At the GGA-PBEsol level, CaTiAsBr [Pmm2] (on the lattice of CaTiAsI) shows a net spin moment of 0.50 μ_B/atom.
At the GGA-PBE level, BaSrHf2O6 [Fm-3m] (+1% biaxial strain in the (111) plane) shows an atomic volume of 14.9 Å^3/atom.
At the HSE06@PBE level, ordered Ga0.5Al0.5N [Pm, #6] (biaxial ε_∥ = +2.4%, (010) plane) shows a theoretical bandgap energy of 3.80 eV.
At the GGA-PBEsol level, cubic BSb shows an atomic volume of 17.9 Å^3/atom.
According to HSE, TiWO5 [I4mm, #107] has a theoretical smallest valence-to-conduction band gap at the same k-point of 1.921 eV.
At the LDA level, AlGaO3 [R3c, #161] (ε_biax = +3.6% in the (0001) plane, all other strains zero) shows a static dielectric constant κ of 14.6.
At the PBE+D3(BJ) level, ScB2As3 [P-3m1, #164] (under an applied pressure of 4.5 GPa) shows a mass per unit volume of 5.441 g/cc, a mean nearest-neighbour distance of 2.189 Å and a first-shell ⟨d⟩ at the Sc site of 2.620 Å.
At the MACE-MPA-0 (machine-learned potential) level, HfGeO4 [Cmmm] shows an atomic volume of 11.2 Å^3/atom. Experiment gives HfGeO4 (I41/a) a volume of 10.34 Å³/atom (diffraction).
At the GGA-PBE level, LiCu2SbI6 [P4/m] (remark: doubtful) shows an atomic volume of 38.2 Å^3/atom.
At the GFN1-xTB (tight binding) level, ordered GaP0.6As0.4 [R3m, #160] (constrained to the Al5P3As2 lattice) shows a min. optical phonon freq. at Γ (imag. as negative) of 39.15 cm-1.
At the PBE+D3(BJ) level, InBPAs [R3m, #160] shows an atomic volume of 19.6 Å^3/atom.
At the MACE-MPA-0 (machine-learned potential) level, wurtzite GaAs [P63mc, #186] shows an incompressibility of 66 GPa. When GaAs (cubic, F-43m) is measured, the bulk modulus is 75 GPa.
According to r²SCAN, Mg2Zn2S3Se [P1, #1] (P1-ordered, unlike-pair fraction 67%) has a ΔH_f of -1.26 eV atom⁻¹.
At the rev-vdW-DF2 level, Ge3Sn2C3 [P3m1, #156] ([0001] axis strained uniaxially by +1.2%) shows an atomic volume of 16.6 Å^3/atom.
According to GGA-PBE, α-NaAlO2 (biaxial ε_∥ = +2.4%, (0001) plane) has an a of 2.969 Å, a c-axis lattice parameter of 15.96 Å, a mass per unit volume of 3.350 g/cc, a mean nearest-neighbour distance of 2.085 Å, a shortest O–neighbor distance in the first coordination shell of 1.984 Å and a longest O bond length in the first coordination shell of 1.984 Å. In the lab, NaAlO2 (α-NaFeO2 type, R-3m) shows a = 2.868, c = 15.88 Å (high-pressure form, synthesised at 110 kbar and 900 C) and a density of 3.61 g/cm³ (high-pressure form, synthesised at 110 kbar and 900 C).
According to GGA-PBEsol, Nd2V2O7 [Fd-3m, #227] (biaxial ε_∥ = -1.5%, (001) plane) has a mass per unit volume of 6.579 g/cc, a mean nearest-neighbour distance of 1.987 Å, a shortest Nd–neighbor distance in the first coordination shell of 2.176 Å, a longest Nd bond length in the first coordination shell of 2.176 Å and a strain along the (001) plane normal of 1.354 %.
At the PET-MAD-S 1.6 (machine-learned potential) level, δ-YH2 [Fm-3m, #225] (remark: without LO-TO splitting) shows a top zone-centre optical mode of 1036 cm-1.
According to PW91, antiperovskite Mn3GaC (spin polarization neglected) has an atomic volume of 10.9 Å^3/atom. When Mn3GaC (Pm-3m) is measured, the volume is 11.83 Å³/atom (diffraction).
At the r²SCAN level, CsRbHfF6 [P3m1, #156] ([11-20] axis strained uniaxially by +2%) shows a theoretical bandgap energy of 7.84 eV.
According to HSE06@PBE, GaAlAsP [Pm, #6] (uniaxially strained by -4.5% along [010], zero transverse strain) has a theoretical bandgap energy of 1.44 eV.
According to r²SCAN, TiWAlC [P-6m2, #187] (P-6m2-ordered, unlike-pair fraction 0%) (remark: doubtful: it includes the strain energy of another functional's geometry) has a ΔH_f of -0.42 eV atom⁻¹.
According to r²SCAN, LaCrGe3 [P63/mmc, #194] (spin polarization neglected) has a near-Fermi-level density of states (DOS, window half-width ≈ 0.4 eV) of 0.603 states/eV per atom.
According to rVV10, BiTeBr [P63mc, #186] (constrained to the BiTeCl lattice) has a min. optical phonon freq. at Γ (imag. as negative) of 27.53 cm-1.
According to LDA, Y6InGaN8 [C2/m, #12] (remark: doubtful: it includes the strain energy of another functional's geometry) has a ΔH_f of -1.57 eV atom⁻¹.
At the GGA-PBEsol level, ordered Ge0.25Si0.75 [Pmm2, #25] (remark: doubtful) shows an electron effective mass m* of 0.33 mₑ.
According to LDA, FePtB [Fmmm] (on the lattice of FeCoB) has a near-Fermi-level density of states (DOS, window half-width ≈ 0.2 eV) of 0.886 states/eV per atom, a spin polarization near the Fermi level of -28.42 % and a maximum local spin moment of 1.012 Bohr magnetons.
According to GLLB-SC, TiSi5C6 [P3m1, #156] has a hole conductivity effective mass (directional harmonic mean) of 0.904 mₑ.
At the GGA-PBE level, Ba2TiNbO6 [Fm-3m, #225] (under an applied pressure of 8 GPa) shows a near-Fermi-level density of states (DOS, window half-width ≈ 0.2 eV) of 0.202 states/eV per atom.
At the MACE-MPA-0 (machine-learned potential) level, AsTe [Fm-3m, #225] shows an incompressibility of 55 GPa.
At the PET-OMat-S (machine-learned potential) level, BeCo3O4 [I-42m, #121] (remark: not the ground state) shows a Hill-averaged shear modulus G_H of 56.30 GPa, a Hill Young's modulus E_H of 148.4 GPa, an elastic stiffness constant C11 of 185.7 GPa, an elastic stiffness constant C12 of 106.5 GPa, an elastic stiffness constant C13 of 118.0 GPa and an elastic stiffness constant C33 of 167.4 GPa.
According to r²SCAN, Al2Te3 [Cc, #9] (remark: doubtful) has a hole conductivity effective mass (directional harmonic mean) of 0.525 mₑ.
According to PET-OMat-S (machine-learned potential), CuCd2GaSe4 [I-42m, #121] has an atomic volume of 26.1 Å^3/atom.